DFT results

Task: estimate the HSE12s result for SiSe<sub>2</sub> (silicon diselenide) (space group Ibam) (keeping the SiS<sub>2</sub> lattice).
Answer: calculated band gap 2.16 eV
Experiment gives unstrained SiSe2 (phase not stated) a band gap of 2.4 eV.

Q: What does OFR2 give for ordered Hf<sub>0.25</sub>Zr<sub>0.75</sub>Au<sub>2</sub> (space group Immm)?
A: The formation energy is -0.62 eV/atom.

Q: What does r²SCAN give for In<sub>2</sub>GaP<sub>2</sub>As (space group I-4m2) (biaxial ε<sub>∥</sub> = +3%, (001) plane)?
A: The lowest optical phonon at the zone centre (negative if imaginary) is 55.05 cm⁻¹, the mean lattice thermal conductivity at 300 K is 20.48 W/(m K), the lattice thermal conductivity across the c axis at 300 K is 22.88 W/(m K) and the mean lattice thermal conductivity at 300 K with a single isotope of each element is 20.60 W/(m K).

Q: What does GGA-PBEsol give for Te (tellurium) (space group R-3) (remark: doubtful: it relaxed to a cell whose proportions differ from the given one's by over 8%; without LO-TO splitting)?
A: The highest zone-center phonon is 124 cm-1.
Measurements on Te (P3121) find a highest zone-centre phonon of 141.2 cm⁻¹ (powder, Raman).

Q: What does SCAN+rVV10 give for LaOsH<sub>6</sub> (lanthanum osmium hydride) (space group R-3m)?
A: The formation energy is -0.32 eV/atom.

Task: estimate the HSE result for ZrRh2Ag (space group P4/mmm).
Answer: bulk modulus 189 GPa

Q: What does LDA give for BaTe (space group P63/mmc) (at 1.5 GPa)?
A: The volume is 39.6 Å³/atom.
Measurements on BaTe (Fm-3m) at ambient pressure find a volume of 42.62 Å³/atom (diffraction).

Q: What does r²SCAN give for Ga<sub>2</sub>InSb<sub>2</sub> (gallium indium antimonide) (space group P-3m1)?
A: The formation energy is 0.00 eV/atom.

Q: What does GGA-PBEsol give for ZrTaAlC (zirconium tantalum aluminum carbide) (space group P6<sub>3</sub>mc)?
A: The formation energy is -0.67 eV/atom.

Q: What does LDA give for intermetallic InYAuAg (space group F-43m)?
A: The bulk modulus is 111 GPa.

Q: What does SevenNet-0 (machine-learned potential) give for MnHgS<sub>2</sub> (manganese mercury sulfide) (space group P3m1)?
A: The elastic constant C44 is 11.36 GPa, the Poisson's ratio (Hill average) is 0.380, the longitudinal speed of sound in a polycrystal is 3.532 km/s, the transverse speed of sound in a polycrystal is 1.553 km/s and the elastic Debye temperature is 179.6 K.

Q: What does LDA give for intermetallic NbNi (space group P4/mmm)?
A: The formation energy is -0.18 eV/atom.
When Nb6.5Ni6.5 (alloy, R-3m) is measured, the formation enthalpy is -293.8 kJ/mol (calorimetry).